DFT results

Compound; Space group; Functional; Remark; Result; observed
Li3ScF6; P321, No. 150; r2SCAN; -; volume per atom 10.3 Å3/atom; -
CaSi(BO3)2; R-3, No. 148; HSE06; -; volume per atom 9.4 Å3/atom; -
BaHg2Pb2; I4/mmm; r2SCAN; -; "ρ 9.97 g/cm3; signed distance to the hull of all other phases (positive above) -16 meV per atom; cohesive energy per atom 2.16 eV per atom; electronic density of states at the Fermi level N(EF) 0.35 per eV per atom"; -
HgVO3; P-1, No. 2; HSE06; -; calculated electronic band gap 2.74 eV; -
Cd6As; P4/mmm, No. 123; r2SCAN+rVV10; -; "spectrally averaged (700–1350 nm) volume-normalised absorption of a small nanosphere in water 3.1 μm² per μm³; spectrally averaged (400–700 nm) volume-normalised absorption of a small nanosphere in water 12.0 μm² per μm³"; -
Mg2InAlTe4; I-42m, No. 121; r2SCAN+rVV10; -; volume per atom 32.0 Å3/atom; -
Ti2NbIn; P4/mmm, No. 123; r2SCAN+rVV10; -; volume per atom 18.2 Å3/atom; -
KCO2(NO3); P1; r2SCAN, of the electrons alone, at long wavelengths; -; "index of refraction 1.406; birefringence Δn 0.167"; -
Na2SrGeO4; I-42m, No. 121; r2SCAN; -; bulk modulus K 73 GPa; -
NbAg4S2; P321; r2SCAN+rVV10; -; volume per atom 17.5 Å3/atom; -
BaAu2H; P-6m2, No. 187; PBEsol; -; ρ(300 K) 20.3 uOhm cm; -
PbBeF4; I-4; r2SCAN+rVV10; -; calculated smallest direct gap 6.24 eV; -
Ta2NiH; Cc, No. 9; r2SCAN; -; volume per atom 12.1 Å3/atom; -
YbBiSb; Cmcm; phonons alone in PBEsol, at 300 K; -; 300 K mean free path of conduction electrons 8.3 nm; -
LiCoO2; P-3m1, No. 164; r2SCAN+U; without LO-TO splitting; top zone-centre optical mode 636 cm-1; LiCoO2 (rhombohedral layered, R-3m): highest zone-centre phonon 595 cm⁻¹ (Raman spectroscopy)
PtAu; P4/mmm, No. 123; r2SCAN; -; ΔHf 0.08 eV per atom; -
BaHgIn3; I4mm; r2SCAN+rVV10; -; calculated electronic band gap 0.00 eV; -
SrDyAlO4; I4mm, No. 107; HSE06; 4f levels left out; calculated smallest direct gap 5.58 eV; -
Hg2GeO4; Fddd; r2SCAN+rVV10; -; "electron density-of-states effective mass 0.44 m_e; minimum directional electron effective mass 0.25 m_e; electron effective mass in the heaviest direction 0.64 m_e; energy separation to the next conduction band at the CBM 3.01 eV; density of states effective mass of holes mdh 4.62 m_e; minimum eigenvalue of the hole effective-mass tensor 2.79 m_e"; -
TlSbF6; R-3, No. 148; HSE06; -; calculated smallest direct gap 5.68 eV; -
KNa4Au; P4/mmm, No. 123; r2SCAN; -; "ρ 2.63 g/cm3; signed distance to the hull of all other phases (positive above) 69 meV per atom; cohesive energy per atom 1.50 eV per atom; electronic density of states at the Fermi level N(EF) 0.43 per eV per atom"; -
MoTeO6; Pc, No. 7; r2SCAN; without LO-TO splitting; top zone-centre optical mode 1036 cm-1; -
Cs3ZnAsO; P63mc, No. 186; r2SCAN; -; volume per atom 42.3 Å3/atom; -
YAg2Si2; I4/mmm, No. 139; r2SCAN; -; volume per atom 18.4 Å3/atom; -